{"formula": "CdCN2", "sg": "R-3m", "xc": "r²SCAN+rVV10", "atomic volume [Å³ per atom]": 13.0, "experimental value": "volume 13.10 Å³/atom (diffraction)"}
{"formula": "Rb3NaNb4(PO4)8", "sg": "P1", "case": "spin-restricted", "xc": "HSE06 hybrid DFT", "atomic volume [Å³ per atom]": 16.4}
{"formula": "SrLa2Se4", "sg": "I-42d", "xc": "r²SCAN+rVV10", "atomic volume [Å³ per atom]": 27.1}
{"formula": "zircon-type HfSiO4", "xc": "PBE0", "atomic volume [Å³ per atom]": 10.8, "experimental value": "volume 10.73 Å³/atom (diffraction)"}
{"formula": "In2SiTe4", "sg": "I-4", "xc": "r²SCAN+rVV10", "atomic volume [Å³ per atom]": 35.7}
{"formula": "VW4Mo4", "sg": "Fmmm", "xc": "r2SCAN meta-GGA", "atomic volume [Å³ per atom]": 15.5}
{"formula": "Dy5SiS5", "sg": "Cm", "xc": "r2SCAN meta-GGA", "atomic volume [Å³ per atom]": 23.7}
{"formula": "Cu2MgGeSe4", "sg": "I-4", "xc": "r²SCAN+rVV10", "atomic volume [Å³ per atom]": 22.3}